Simulation summary

Experiment gives CdIn2S4 (Fd-3m) a volume of 22.48 Å³/atom (diffraction). PBEsol gives CdIn2S4 (C2) a V/N of 25.1 Å³/atom.
PBE gives Pb2SiGe3 (P3m1) (on the lattice of Sn2SiGe3) an electronic density of states near the Fermi level (within about 0.4 eV) of 0.311 states/eV per atom.
HSE06@PBE gives CaMg2Bi2 (P-3m1) a calculated electronic band gap of 1.14 eV.
Experiment gives VC (Fm-3m) a volume of 9.14 Å³/atom (diffraction). PBE predicts that rock-salt VC (Fm-3m) has a V/N of 9.0 Å³/atom.
PBEsol gives ScRe5Sn2C2 (I4/mmm) (remark: without LO-TO splitting) a highest phonon wavenumber at q = 0 (without LO–TO splitting) of 781 cm-1.
PET-OMAD-S (machine-learned potential) gives Zr3CN (R3m) a Hill shear modulus of 84.36 GPa, a Young's modulus (Voigt–Reuss–Hill average) of 214.0 GPa, a C11 of 298.9 GPa, a C12 of 75.69 GPa, a C13 of 86.16 GPa and a C33 of 292.9 GPa.
PBE gives WAlN2 (P63/mmc) an electronic density of states near the Fermi level (within about 0.2 eV) of 0.314 states/eV per atom.
Stillinger-Weber (force field) predicts that CdZnS2 (P-4m2) (using the CdZnSe2 cell parameters) (remark: without LO-TO splitting) has a highest phonon wavenumber at q = 0 (without LO–TO splitting) of 396 cm-1.
PBE gives TaTiN2 (P-6) (using the TaVN2 cell parameters) an electronic density of states near the Fermi level (within about 0.4 eV) of 0.352 states/eV per atom.
r2SCAN predicts that SrAl2Se4 (Cccm) has a V/N of 27.1 Å³/atom.
PBEsol predicts that Ga3AlSb4 (P1) (Cm order with 42% unlike pairs) has a total energy with respect to the Pm-ordered phase of -0.066 meV atom⁻¹.
PET-MAD-S 1.6 (machine-learned potential) gives Al3As2Sb (P3m1) a ΔE_f of -0.46 eV/atom.
HSE06 gives Hg3S2Te (C2) (+2.4% biaxial strain in the (100) plane) a calculated electronic band gap of 1.22 eV.
GW (G0W0@PBE) predicts that Si2GeO6 (C2) ((010) in-plane biaxial strain of +1.6%) has a calculated lowest direct bandgap of 7.813 eV.
PBE+D3(BJ) predicts that InGaAlAs3 (P3m1) has a ΔE_f of -0.28 eV/atom.
PBE gives RuCoPdNi (Pmmm) ((001) in-plane biaxial strain of +3%) an electronic density of states near the Fermi level (within about 0.2 eV) of 1.339 states/eV per atom, a spin polarisation near the Fermi level of -29.07 %, a largest on-site spin moment of 1.883 μ_B, an E(ε) − E(0) of 18.62 meV atom⁻¹ and an average in-plane stress (tensile positive) of 7.297 GPa.
PBE predicts that Ca2ZrHfO6 (Fm-3m) (using the Sr2ZrHfO6 cell parameters) has a m_e* of 0.52 mₑ.
HSEsol predicts that TaNbSe5 (Imma) has a calculated electronic band gap of 0.00 eV.
PBE+D3 predicts that In2BiF (P4/nmm) (remark: doubtful: it includes the strain energy of another functional's geometry) has a ΔE_f of -0.80 eV/atom.
SCAN predicts that IrNi3Si2 (P-3m1) has a calculated electronic band gap of 0.00 eV.
PBE predicts that GaAlSb2 (Ima2) has a V/N of 30.4 Å³/atom.
rVV10 gives Cu3PS4 (Pm) ((001) in-plane biaxial strain of -0.8%) an electronic density of states near the Fermi level (within about 0.2 eV) of 0.394 states/eV per atom.
PBE predicts that CoTaSi2 (Pnma) has a ΔE_f of -0.34 eV/atom.
Experimentally, unstrained WN (P-6m2) has a volume of 10.23 Å³/atom (diffraction). PBEsol gives WN (P63mc) ((10-10) in-plane biaxial strain of +2.4%) a V/N of 11.8 Å³/atom.
MACE-MPA-0 (machine-learned potential) predicts that CaZn3O4 (Cm) has a ΔE_f of -1.88 eV/atom.
PBEsol predicts that SnGaGe2 (Pmm2) (using the SnSiGe2 cell parameters) (remark: doubtful: the k-mesh, or the interpolation on it, may be too coarse) has an electronic density of states near the Fermi level (within about 0.2 eV) of 0.467 states/eV per atom.
revPBE predicts that Ba2RuTaO6 (P4/mmm) has a calculated electronic band gap of 0.00 eV.
r2SCAN predicts that MgZnCr3O8 (P63mc) has a largest on-site spin moment of 2.250 μ_B.
PBE gives SnF2 (Fm-3m) (remark: doubtful) a relative energy E_rel (reference: P41212 structure) of 68.07 meV atom⁻¹.
Measurements on TaCo2 (α, MgZn2 type, P63/mmc) find a = 4.797, c = 7.827 Å (X-ray diffraction) and a density of 12.73 g/cm³ (X-ray density, X-ray diffraction). PBE predicts that C14 Laves phase TaCo2 (FM state) has an a-axis length of 4.760 Å, a lattice constant c of 7.738 Å, a calculated density of 13.07 g/cm3 and an avg. NN distance r_NN of 2.501 Å.
PET-OMat-S (machine-learned potential) gives TaW (Cmmm) (using the HfW cell parameters) a Hill shear modulus of 54.76 GPa, a Young's modulus (Voigt–Reuss–Hill average) of 149.6 GPa, a ν (Hill average) of 0.366, an aggregate compressional wave velocity V_P of 3.964 km/s, a polycrystalline transverse sound velocity of 1.825 km/s and an elastic-constant Debye temperature T_D of 231.8 K.
PBEsol predicts that tetragonal Pt2Si ((001) in-plane biaxial strain of -0.5%) has a lattice strain perpendicular to the (001) planes of 0.643 %.